Calculated properties

WC gives Ca2SbI (R-3m, no. 166) (with the lattice vectors of Pb2SbI) a calculated band gap of 1.2 eV.
LAK predicts that MoZnN2 (P63/mmc, no. 194) (+1.5% (10-10) biaxial strain) has a calculated band gap of 0.4 eV.
TM gives GeSi3O8 (P2/m) a calculated band gap of 4.1 eV.
DFT (PBEsol) gives Ga7P3Bi2Sb2 (R3m, no. 160) (with the lattice vectors of In7P3Bi2Sb2) a calculated band gap of 0.0 eV.
DD-r2SCANH gives CaOCl (C2/m) a calculated band gap of 7.4 eV.
HSE06 hybrid DFT gives NaZnAsO4 (I-4) a calculated band gap of 5.0 eV.
DD-RSH-CAM gives ordered Sc0.5Al0.5BN2 (Pm, no. 6) a calculated band gap of 4.2 eV.
HSE06 hybrid DFT predicts that Lu2TeH4 (R-3m, no. 166) has a calculated band gap of 1.4 eV.
r2SCAN meta-GGA gives ordered In0.75Ga0.25As (P-4m2, no. 115) (with the lattice vectors of In3GaSb4) a calculated band gap of 0.0 eV. Measurements on unstrained In0.75Ga0.25As (alloy, F-43m) find a band gap of 0.57 eV (12 K, band-to-band photoluminescence peak).
HSE06 hybrid DFT predicts that Ru3ScC (Pm-3m, no. 221) has a calculated band gap of 0.0 eV.
HSE06 hybrid DFT gives AgRbO2 (Pmmm, no. 47) (with the lattice vectors of KAgO2) a calculated band gap of 2.5 eV.
evGW0@r2SCAN gives BaAgI2Br (C2) a calculated band gap of 4.8 eV.
HISS+SOC predicts that SnAg2MgTe4 (I-4, no. 82) has a calculated band gap of 1.3 eV.
HSE06 hybrid DFT gives ordered AlP0.125As0.625Sb0.25 (R3m, no. 160) a calculated band gap of 1.1 eV.
HSE06 hybrid DFT gives IrNbTaTi (F-43m, no. 216) a calculated band gap of 0.0 eV.
HSE06 hybrid DFT predicts that Ba2CdTeO6 (Fm-3m) has a calculated band gap of 2.9 eV. Measurements on Ba2CdTeO6 (I4/m) find a band gap of 3.3 eV (powder, diffuse reflectance).